Formula & Space group & Case & Method & Remark & Result & measured \\
\hline
Ti$_{2}$CN & Pmma & - & r2SCAN & - & D(E) averaged from about 0.2 eV below to about 0.2 eV above E$_{F}$ 0.419 states/eV per atom & - \\
PdNiAuIn & Pmmm & -1% equibiaxial strain in (001) & SevenNet-0 (machine-learned potential) & doubtful: it relaxed to a cell whose proportions differ from the given one's by over 8% & atomic volume 16.0 A^3/atom & - \\
RhPt & I4$_{1}$/amd & - & HSE06 & without LO-TO splitting & highest phonon wavenumber at q = 0 (without LO–TO splitting) 222 cm-1 & - \\
orthorhombic CrB & - & - & PET-OMAD-S (machine-learned potential) & - & atomic volume 8.1 A^3/atom & volume 8.50 Å³/atom (diffraction) \\
InS & R-3m & shear strain of +3% between the [11-20] and [0001] directions & HSE06+D3 & without LO-TO splitting & highest phonon wavenumber at q = 0 (without LO–TO splitting) 299 cm-1 & unstrained InS (Pnnm): highest zone-centre phonon 317.6 cm⁻¹ (single crystal, 300 K, Raman scattering) \\
MnCuGa & P6$_{3}$/mmc & - & MS-PBEl & - & D(E) averaged from about 0.2 eV below to about 0.2 eV above E$_{F}$ 0.516 states/eV per atom; degree of spin polarisation around E$_{F}$ -38.73 %; highest spin moment of any atom 3.339 μB & - \\
ZrO$_{2}$ & R-3m & - & rVV10 & - & lowest zone-center optical phonon frequency (negative if imaginary) 27.16 cm-1 & - \\
XeCl$_{2}$ & I4/mmm & - & rVV10 & - & lowest zone-center optical phonon frequency (negative if imaginary) 71.34 cm-1 & - \\
AlN & - & - & r2SCAN+D3(BJ) & without LO-TO splitting & highest phonon wavenumber at q = 0 (without LO–TO splitting) 747 cm-1 & AlN (F-43m): highest zone-centre phonon 646 cm⁻¹ (film, infrared spectroscopic ellipsometry) \\
V$_{8}$N & Fm-3m & - & HSE06 & - & calculated energy band gap 0.00 eV & - \\
Ti$_{2}$TaIn & P4/mmm & - & PBEsol & - & product of resistivity and electron mean free path, averaged over directions 10.32 10⁻¹⁶ Ω m²; ρ$_{0λ}$ within the basal plane 8.489 10⁻¹⁶ Ω m²; c-axis resistivity scaling figure of merit (ρ$_{0λ}$) 18.11 10⁻¹⁶ Ω m²; polycrystalline Poisson's ratio ν (Hill average) 0.301; longitudinal wave speed c$_{L}$ in a polycrystal 4.734 km/s; polycrystalline shear wave velocity 2.526 km/s & - \\
Rb2TeO4 & I4/mmm & - & PBEsol & - & atomic volume 16.1 A^3/atom & - \\
OsSi$_{2}$ & P4/mmm & - & r2SCAN & doubtful & mean carrier speed at the Fermi energy 4.631 10⁵ m/s & - \\
CaGe$_{3}$S$_{4}$ & Pm & +2.4% equibiaxial strain in (010) & BEEF-vdW & - & E$_{strain}$ 4.037 meV atom⁻¹; mean in-plane stress σ$_{∥}$ (positive = tensile) 1.146 GPa & - \\
B19′ NiTi & - & shear strain of +2.4% between the [100] and [010] directions & MEAM (force field) & doubtful: it relaxed to a cell whose proportions differ from the given one's by over 8% & E$_{strain}$ 3.214 meV atom⁻¹; τ 3.046 GPa & - \\
ZrTaRu$_{2}$ & P4/mmm & - & HSE06 & without LO-TO splitting & highest phonon wavenumber at q = 0 (without LO–TO splitting) 225 cm-1 & - \\
Mo2GaC MAX phase & P63/mmc & +2% uniaxial strain along [1-100], other dimensions held & r2SCAN & - & mean nearest-neighbour (NN) spacing 2.279 Å; shortest C–neighbor distance in the first coordination shell 2.117 Å; maximum distance from C to its first-shell neighbors 2.134 Å & - \\
ordered Cd$_{0.375}$Zn$_{0.625}$S & P3m1 & - & r2SCAN & without LO-TO splitting & highest phonon wavenumber at q = 0 (without LO–TO splitting) 344 cm-1 & - \\
SiSTe & R-3m & +1.5% biaxial strain in the (0001) plane & optB86b-vdW & - & D(E) averaged from about 0.2 eV below to about 0.2 eV above E$_{F}$ 0.376 states/eV per atom; E$_{strain}$ 5.144 meV atom⁻¹; mean in-plane stress σ$_{∥}$ (positive = tensile) 2.334 GPa & - \\
Mg$_{6}$Pd$_{2}$Ga & P-3m1 & - & optB88-vdW & doubtful: it includes the strain energy of another functional's geometry & heat of formation -0.38 eV per atom & - \\
Ta$_{2}$ZrMoP$_{4}$ & Pmm2 & - & r2SCAN & doubtful & electron-phonon resistivity at 300 K 46.5 μΩ·cm & - \\
V$_{2}$CSi & Pmn2$_{1}$ & - & BLYP & - & D(E) averaged from about 0.2 eV below to about 0.2 eV above E$_{F}$ 0.544 states/eV per atom & - \\
ordered Mg$_{0.4}$Hg$_{0.6}$Se$_{0.6}$Te$_{0.4}$ & R3m & -1.5% equibiaxial strain in (0001) & r2SCAN & - & atomic volume 30.2 A^3/atom & - \\
GaCl & Cmcm & uniaxially strained by -0.8% along [001] & optB88-vdW & - & calculated lowest direct band-gap energy E$_{dir}$ 0.396 eV & - \\
CaAu$_{2}$AgZn$_{2}$ & P-3m1 & - & MACE-MPA-0 (machine-learned potential) & - & bulk modulus B 57 GPa & - \\
K$_{2}$CdSiTe$_{4}$ & I-42m & - & SCAN & - & calculated energy band gap 1.41 eV & - \\
KAsS$_{2}$ & P-3m1 & - & PET-OMAD-S+D3(BJ) (machine-learned potential) & - & elastic stiffness coefficient c$_{44}$ 32.90 GPa; polycrystalline Poisson's ratio ν (Hill average) 0.261; longitudinal wave speed c$_{L}$ in a polycrystal 5.195 km/s; polycrystalline shear wave velocity 2.956 km/s; Debye temperature from elastic wave velocities 350.6 K & - \\
wurtzite Si$_{0.5}$Ge$_{0.5}$ & - & +1.2% equibiaxial strain in (0001) & M08-HX & - & calculated energy band gap 2.80 eV & Si0.5Ge0.5 (alloy, amorphous): optical gap 1.45 eV (film, hydrogenated a-Si,Ge:H, about 50 at.% Ge, glow discharge, Tauc plot) \\
Al$_{2}$SnI$_{6}$ & R3 & - & HSE06+D3 & - & calculated density 3.982 g cm⁻³; mean nearest-neighbour (NN) spacing 2.644 Å; unit cell dimension a 7.456 Å; c 24.27 Å; average distance between Al and its 4 nearest neighbours 2.570 Å & - \\
MgHg2Cl6 & C2/m & - & r2SCAN+D3(BJ) & - & average distance between Hg and its 6 nearest neighbours 2.679 Å & - \\
ferroelectric LiNbO$_{3}$ & R3c & - & PBEsol & - & ε$_{s}$ 38.6 & static permittivity 28 (single crystal, 298 K, component along modulating field) \\
ordered Si$_{0.5}$Ge$_{0.5}$S$_{2}$ & P2$_{1}$ & - & HSE06+D3(BJ) & - & electron band mass 0.82 m₀ & - \\